Simulation summary

* orthorhombic CrGa2Sb2 (space group Ibam): r²SCAN largest on-site spin moment (sphere-integrated) 2.38 Bohr magnetons; vs measured: CrGa2Sb2 (orthorhombic Iba2): ordered moment = 1.5 μB (ceramic, for Cr, SQUID magnetometry)
* orthorhombic MnCuZnGa (space group Pmmm): r²SCAN largest on-site spin moment (sphere-integrated) 3.48 Bohr magnetons
* tetragonal Ti2Zn3 (space group I4/mmm): r²SCAN largest on-site spin moment (sphere-integrated) 0.76 Bohr magnetons
* Co2Se3 (space group P-31c): r²SCAN largest on-site spin moment (sphere-integrated) 2.00 Bohr magnetons
* CrTa2O5N (space group Pc): r²SCAN+U largest on-site spin moment (sphere-integrated) 2.44 Bohr magnetons, energy of the lowest competing magnetic order relative to the lowest altermagnetic order -1.5 meV per magnetic atom
* monoclinic Ag3Cd2RuO6 (space group C2/m): r²SCAN largest on-site spin moment (sphere-integrated) 1.59 Bohr magnetons
* tetragonal Mn2As (space group P4/nmm): r²SCAN largest on-site spin moment (sphere-integrated) 3.99 Bohr magnetons; vs measured: ordered moment = 3.5 μB (Cu2Sb (C38) type, for Mn, 298 K, B site, neutron diffraction)
* monoclinic CrTa2Te6 (space group C2/m): r²SCAN+rVV10 largest on-site spin moment (sphere-integrated) 3.00 Bohr magnetons
* HfFePdAl (space group F-43m): r²SCAN largest on-site spin moment (sphere-integrated) 1.90 Bohr magnetons
* trigonal Mn4Zn2CN (space group P-3m1): r²SCAN largest on-site spin moment (sphere-integrated) 3.05 Bohr magnetons
* CsCuCrF6 (space group Imma): r²SCAN+U largest on-site spin moment (sphere-integrated) 2.39 Bohr magnetons
* orthorhombic K3CoO2 (space group Pnma): r²SCAN largest on-site spin moment (sphere-integrated) 1.67 Bohr magnetons, energy of the lowest competing magnetic order relative to the lowest altermagnetic order -2.7 meV per magnetic atom